| Compound | Space group | Method | Result | experimental value |
|---|---|---|---|---|
| SrI2 | C2/m | LDA | mean atomic volume 51.7 A^3/atom | SrI2 (Pbca): volume 41.45 Å³/atom (diffraction) |
| MnNiP | P4/nmm | PBE | largest atom-resolved magnetic moment 2.49 μB; saturation magnetisation μ_0M_s 0.00 T; magnitude of the spin polarization at the Fermi level 0.0 %; min(E_non-FM) − EFM -14 meV per magnetic atom | - |
| Al2Cr2S5 | R-3m | r²SCAN | net magnetic moment μ 0.00 Bohr magnetons per atom | - |
| Sr2MgMn2P2O2 | I4/mmm | r2SCANh | calculated Eg 1.73 eV | - |
| MnFeNi2 | P4/mmm | r²SCAN | calculated Eg 0.00 eV | - |
| GdCuSi | P6_3/mmc | r²SCAN | mean atomic volume 19.1 A^3/atom | - |
| Ag2MnGeS4 | I-4 | r²SCAN | net magnetic moment μ 0.00 Bohr magnetons per atom | - |
| Ta3ReTe2 | P4mm | r2SCAN+rVV10 | heat of formation -0.18 eV/atom | - |
| alpha-LiAlO2 | R-3m | r2SCAN+D4 | heat of formation -3.01 eV/atom | LiAlO2 (γ, P41212): formation enthalpy -1188.7 kJ/mol (298.15 K, solution calorimetry) |
| ZrTiZn4 | F-43m | r²SCAN | heat of formation -0.34 eV/atom | - |
| Mn2Co3NiSi2 | R3m | r²SCAN | net magnetic moment μ 1.38 Bohr magnetons per atom | - |
| scheelite-type RbReO4 | - | DD-r2SCANH with spin-orbit coupling | DD-r²SCANH Eg(min. direct) − Eg(fundamental) 0.00 eV | - |
| YBe2F7 | C2/m | r²SCAN | density ρ 1.98 g/cm^3; energy relative to competing phases 87 meV per atom; cohesive energy 5.60 eV/atom | - |
| Sr2CaBr6 | Pnnm | r2SCAN+rVV10 | mean atomic volume 35.4 A^3/atom | - |
| CuPS3 | C222_1 | HSE06 with spin-orbit coupling | minimum direct gap minus fundamental gap from HSE06 with spin-orbit coupling 0.00 eV; spin–orbit lowering of the HSE06 gap Eg 0.00 eV | - |
| Ba2SrWO6 | C2 | HSEsol | mean atomic volume 20.1 A^3/atom | - |
| Li3Co2O5 | P-1 | r2SCAN+U | heat of formation -1.65 eV/atom | - |
| LaPd2Al3 | P6/mmm | PBE | heat of formation -0.84 eV/atom | - |
| BiI3 | P6_322 | PBE | density ρ 5.53 g/cm^3; energy relative to competing phases 83 meV per atom; cohesive energy 2.02 eV/atom | BiI3 (R-3): density 5.778 g/cm³ (293 K), cohesive energy 1.62 eV per atom (heats of formation) |
| Rb2KAgF6 | I4/m | r²SCAN | heat of formation -2.34 eV/atom | - |
| bytízite (Cu3SbSe3) | - | r2SCAN+rVV10 | density ρ 6.42 g/cm^3; energy relative to competing phases 34 meV per atom; cohesive energy 3.50 eV/atom | - |
| ReNClF5 | P21/m | r2SCAN+rVV10 | net magnetic moment μ 0.00 Bohr magnetons per atom | - |
| SrCo2H6 | P6_3/mcm | PBEsol+DMFT at 600 K with a fixed double counting, paramagnetic | calculated paramagnetic-phase band gap from dynamical mean-field theory 0.0 eV; DMFT mass enhancement 1.9; γ_DMFT per f.u. 41.9 mJ/(mol K²); largest equal-time local moment ⟨m_z²⟩^(1/2) from dynamical mean-field theory (DMFT) 1.46 μB; largest screened local moment along one axis from paramagnetic DMFT 0.6 μB | - |
| BaO | Cmcm | r2SCANh | heat of formation -2.64 eV/atom | BaO (Fm-3m): formation enthalpy -553.5 kJ/mol |
| LaFe2As2 | I4/mmm | r²SCAN | shear modulus 38 GPa; elastic modulus 100 GPa | - |
| As3SeCl | P31m | r2SCAN+rVV10 | density ρ 4.12 g/cm^3; energy relative to competing phases 28 meV per atom; cohesive energy 2.90 eV/atom | - |
| KCuAu2S2 | C2/m | r²SCAN | heat of formation -0.55 eV/atom | - |
| LiLaGe | P-62m | r²SCAN | calculated Eg 0.00 eV | - |
| Sr2AgSb | Fm-3m | HSE06 | calculated lowest direct bandgap 0.39 eV | - |
| CuCdSCl | P2/m | r2SCAN+rVV10 | net magnetic moment μ 0.00 Bohr magnetons per atom | - |
| NaGdPt6B2 | P6/mmm | r²SCAN | calculated Eg 0.00 eV | - |
| Ca2HfO4 | P2_1/c | r2SCAN+rVV10 | heat of formation -3.54 eV/atom | - |